First-principles data

DFT-LDA predicts that diamond-cubic Ge (Fd-3m) has a density of electronic states g(E) within roughly 0.2 eV on either side of the Fermi level of 0.025 states/eV per atom.

r²SCAN gives Al3P2As (#164) ((0001) plane strained biaxially by +3%) a density of electronic states g(E) within roughly 0.2 eV on either side of the Fermi level of 0.318 states/eV per atom, an E_strain of 18.06 meV per atom and a half-trace of the in-plane stress tensor (compression negative) of 5.393 GPa.

r²SCAN predicts that KLaTi2O6 (Amm2) has a calculated lowest direct bandgap of 2.915 eV.

GFN1-xTB (tight binding) predicts that MoSeS (#12) ((100) plane strained biaxially by -2%) (remark: doubtful: it relaxed to a cell whose proportions differ from the given one's by over 8%) has a mean atomic volume of 18 A^3/atom.

GGA-PBEsol gives ordered Cs0.5Rb0.5GeCl3 (#6) (uniaxially strained by +1.6% along [100]) (remark: doubtful) a hole effective mass mh* harmonically averaged over directions of 2.310 m_0.

GFN1-xTB (tight binding) gives ordered Sn0.25Si0.75 (#164) a lowest zone-center optical phonon frequency (negative if imaginary) of 34.89 cm^-1.

PET-MAD-S 1.6 (machine-learned potential) predicts that clinopyroxene MgGeO3 (C2/c) (+1.2% uniaxial strain along [001]) has an E_strain of 1.052 meV per atom and a σ (uniaxial, tension positive) of 2.610 GPa.

GGA-PBEsol predicts that AlNbTiC (#187) (+1% equibiaxial strain in (0001), other strain components zero) has an average distance from each atom to its closest neighbor of 2.315 angstrom, a shortest Nb–neighbor distance in the first coordination shell of 2.185 angstrom and a distance from niobium to the furthest atom in its first coordination sphere of 2.185 angstrom.

MACE-MPA-0 (machine-learned potential) gives Sr2PbTiO6 (P4/mmm) an E_form of -2.5 eV/atom.

GGA-PBEsol gives Bi-IV (#64) ((001) plane strained biaxially by +1.6%) a lattice parameter along the a axis of 11.52 angstrom, a lattice parameter b of 6.770 angstrom, a unit-cell edge length c of 6.462 angstrom, a crystal density of 11.01 g/cm³, an average distance from each atom to its closest neighbor of 3.300 angstrom and a shortest Bi–neighbor distance in the first coordination shell of 3.268 angstrom. Measurements on Bi (Cmce) find a = 4.53, c = 4.87 Å (film, 1 layer, 295 K, STM, on the paper's own axes). Measurements on unstrained Bi (native bismuth, R-3m) find a density of 9.8 g/cm³.

GGA-PBEsol predicts that Ti4Hf4CN7 (Amm2) (at 5 GPa) has a lattice parameter along the a axis of 4.356 angstrom, a lattice parameter b of 8.720 angstrom, a unit-cell edge length c of 8.721 angstrom, a crystal density of 10.18 g/cm³ and an average distance from each atom to its closest neighbor of 2.141 angstrom.

SevenNet-0 (machine-learned potential) gives ordered Ba0.5Sr0.5TaO3 (#225) (remark: without LO-TO splitting) a highest Γ-point phonon frequency of 751 cm^-1.